DFT results

| crystal | symmetry | system | method | result | lab value |
|---|---|---|---|---|---|
| Pt6MoMg | No. 123 | In_Mg, 1 in 4 | HISS | average DOS within approximately ±0.4 eV of the Fermi level 0.426 states/eV per atom | - |
| Al4Ir7RuTi4 | No. 12 | close pair | SOGGA | average DOS within approximately ±0.4 eV of the Fermi level 0.310 states/eV per atom | - |
| Mn3CdGe2 | P6/mmm | - | GGA-PBEsol | magnetic moment per atom 1.14 Bohr magnetons per atom | - |
| Cs2Ag2CrTe4 | C2/m | - | r²SCAN | E_f -0.63 eV per atom | - |
| V2Pt3 | I4/mmm | neutral Pt-on-V antisite, 25-atom cell | r²SCAN | average outward displacement of the defect's nearest neighbors 0.026 Å; maximum host-atom displacement 0.043 Å | - |
| Cd3MgSeTe3 | No. 38 | neutral V_Te (next to 3 Cd and 1 Mg), 32-atom cell, from the pure elements | r²SCAN | formation energy E_f 3.12 eV | - |
| Cd2MgSe2Te(11-20) surface | No. 156 | 4.4 Å film | HSE | electron affinity (EA) 3.22 eV | - |
| Zn3La4Si5 | No. 187 | Ga_Zn (site 1 of 2), 1 in 9 | PET-OMAD-S (machine-learned potential) | substitution energy E_sub -0.32 eV | - |
| cotunnite lead chloride(001) surface | - | 10.0 Å film | TPSS | calculated E_g (direct) 3.016 eV | PbCl2 (Pnma): band gap = 4.86 eV (probably a direct gap, at an unstated temperature, from optical spectra, on microcrystals embedded in NaCl) |
| Fe2Nd2O3Se2(100) surface | No. 139 | 3.9 Å film | r²SCAN | surface formation energy 0.75 J m⁻² | - |
| wurtzite-derived Mg2PN3 | - | Ir_Mg, 1 in 12 | HSE | substitution energy E_sub 5.22 eV | - |
| SnZr6Mg | No. 187 | - | PET-OMat-S (machine-learned potential) | K_0 93 GPa | - |